First-principles data

compound & space group & theory & remark & result & experimental value \\
\hline
Cl1 O1 Sb1 & P2$_1$/c & r2SCAN meta-GGA & - & heat of formation -1.29 eV atom⁻¹ & formation enthalpy -91 kcal/mol (298 K) \\
Li2CuH2 & I4/mmm & r2SCAN meta-GGA & - & volumetric mass density 3.01 g cm⁻³; ΔE vs. competing phases 162 meV atom⁻¹; crystal binding energy relative to isolated atoms 2.56 eV atom⁻¹; electronic DOS g(E$_F$) 0.13 per eV per atom & - \\
As1 Bi4 K1 Ni3 & P6/mmm & r2SCAN meta-GGA & - & magnetization M 0.03 μB per atom & - \\
H3 Na1 S1 Se1 & Cc & DD-RSH-CAM with spin-orbit coupling & - & theoretical bandgap 5.30 eV & - \\
HfOs & Pm-3m & r2SCAN meta-GGA & - & ρ$_{ph}$(300 K) along the best-conducting direction (r2SCAN) 4.02 μΩ-cm; r2SCAN electrical resistivity anisotropy ratio (max/min) 1; phonon-limited resistivity at 77 K from the Ziman formula (r2SCAN) 0.60 μΩ-cm; phonon-limited temperature coefficient of resistivity α (r2SCAN, 300 K) 0.36 % per K; Drude relaxation time at 300 K (r2SCAN) 76.3 fs; r2SCAN plasma frequency 4.00 eV & - \\
Ca2 Ga1 Si3 & P3m1 & linear response in PBEsol & - & electron-phonon coupling constant 0.98 & - \\
F1 H1 Mg1 O1 & Pmn2$_1$ & HSE06 hybrid DFT & - & heat of formation -2.51 eV atom⁻¹ & - \\
ZnGaPS & Pmn21 & a calculation of effective masses (r²SCAN on HSE06's structure, without spin-orbit coupling) & or more & hole effective mass in the heaviest direction 50 m_e & - \\
Cd1 Pb1 Sb1 Tl1 & P4/nmm & r2SCAN meta-GGA & - & volumetric mass density 8.83 g cm⁻³; ΔE vs. competing phases 127 meV atom⁻¹; crystal binding energy relative to isolated atoms 2.09 eV atom⁻¹; electronic DOS g(E$_F$) 0.50 per eV per atom & - \\
high-temperature clinoenstatite (MgSiO$_3$) & - & PBE0 & - & DFT-PBE0 energy gap E$_g$ 7.33 eV & MgSiO3 (enstatite, Pbca): band gap 8.8 eV (300 K, normal-incidence specular reflectance) \\
Li4 Sb3 Sn1 & P4/mmm & r²SCAN+rVV10, for the best-conducting or the mean polarisation & - & lowest plasmon energy for the most conductive or the average polarisation 14.33 eV & - \\
ZnHfF6 & Fm-3m & r2SCAN meta-GGA & - & heat of formation -3.50 eV atom⁻¹ & - \\
Cr1 F4 In1 & P4/mmm & r2SCAN meta-GGA & - & atomic volume 15.5 A^3/atom & - \\
B1 Br4 Na1 & Cmcm & r2SCAN meta-GGA & - & optical dielectric constant 2.99 & - \\
B2 Be1 Os4 Re1 W2 & P4/mbm & r2SCAN meta-GGA & metallic, and in good metals electrons carry most of the heat & Debye-averaged speed of sound 3.53 km s⁻¹; maximum sound velocity over all directions 5.81 km s⁻¹; slowest speed of sound in any crystal direction 2.79 km s⁻¹; polycrystalline acoustic impedance 105.1 MRayl; minimum lattice thermal conductivity at 300 K (Cahill model) 1.10 W m-1 K-1 & - \\
Au1 Cs3 Te2 & R$\bar{3}$c & r²SCAN+rVV10 & - & ΔE vs. competing phases 1 meV atom⁻¹ & - \\
As4 Ba3 Pb6 S15 & R3m & r²SCAN+rVV10 & - & volumetric mass density 5.42 g cm⁻³; ΔE vs. competing phases 28 meV atom⁻¹; crystal binding energy relative to isolated atoms 3.90 eV atom⁻¹ & - \\
Hf1 Li8 O6 & R$\bar{3}$ & r²SCAN, averaged at 300 K & - & mean hole effective mass m$_h$* 2.65 m_e & - \\
RbNaBe2P2 & P-3m1 & r2SCAN meta-GGA & - & volumetric mass density 2.65 g cm⁻³; ΔE vs. competing phases 46 meV atom⁻¹; crystal binding energy relative to isolated atoms 3.24 eV atom⁻¹ & - \\
Y3Au2 & P4/mbm & r2SCAN meta-GGA & - & atomic volume 25.3 A^3/atom & volume 25.38 Å³/atom (293 K, diffraction) \\
double perovskite Ba$_2$MgMoO$_6$ & - & r²SCAN+rVV10 with independent particles and HSE06's gap, at 589 nm & - & birefringence at 589 nm (if below the direct band gap) 0.000; refractive index n at 589 nm (below the direct band gap) 2.29 & - \\
Ge1 Si1 & P$\bar{6}$m2 & r²SCAN, averaged at 300 K & - & mean hole effective mass m$_h$* 0.36 m_e & - \\
Au2 Ba3 O6 & Pmmm & r2SCAN meta-GGA & - & volumetric mass density 7.47 g cm⁻³; crystal binding energy relative to isolated atoms 4.56 eV atom⁻¹ & - \\
Ge1 O6 Se2 & Pa$\bar{3}$ & r²SCAN+D4 & - & magnetization M 0.00 μB per atom & - \\